O3 Se1 Si2 [Ima2] by DFT-HSE06 -> calculated minimum direct band gap 5.20 eV
La2 O3 [Pbcn] by DFT-HSE06 -> calculated minimum direct band gap 5.41 eV, calculated band gap with SOC 5.37 eV; vs measured: La2 O3 (C-form, Ia-3): optical gap = 5.6 eV (film, onset of strong absorption, UV absorption edge); La2 O3 (P-3m1): band gap = 5.5 eV
Hf2O3(CO3) [P321] by DFT-HSE06 -> calculated minimum direct band gap 6.31 eV
orthorhombic YFeO3 [Pnma] by DFT-HSE06 -> calculated minimum direct band gap 3.65 eV, theoretical density 5.72 g/cm^3, energy above the lowest-energy combination of other phases 8 meV/atom; vs measured: band gap = 2.58 eV, density = 5.667 g/cm³ (perovskite, from unit-cell volume)
As2 La1 Li3 [P-3m1] by DFT-HSE06 -> calculated minimum direct band gap 1.38 eV, calculated band gap with SOC 0.79 eV
Br1 O1 Sc1 [P2_13] by DFT-HSE06 -> calculated minimum direct band gap 5.43 eV
Mo1 Ni2 O5 [P-1] by r2SCAN+U -> calculated minimum direct band gap 2.17 eV
Ba5 F24 In4 Yb1 [P4/m] by DFT-HSE06 -> calculated minimum direct band gap 0.43 eV
Bi2 O6 Sn1 [P-31c] by DFT-HSE06 -> calculated minimum direct band gap 2.54 eV
Cu1 In1 Mg2 Se4 [Cm] by DFT-HSE06 -> calculated minimum direct band gap 1.03 eV, calculated band gap with SOC 1.01 eV
Al2 O5 Sr2 [Pca2_1] by DFT-r2SCAN -> calculated minimum direct band gap 4.94 eV
Cu1 O2 Sr1 [P4_2/mmc] by r2SCAN+U -> calculated minimum direct band gap 1.44 eV; vs measured: Cu1 O2 Sr1 (Cmcm): optical gap = 1.42 eV (roughly, for light polarised along the Cu–O chains, at 300 K, by optical absorption and photoreflectance, on a single crystal)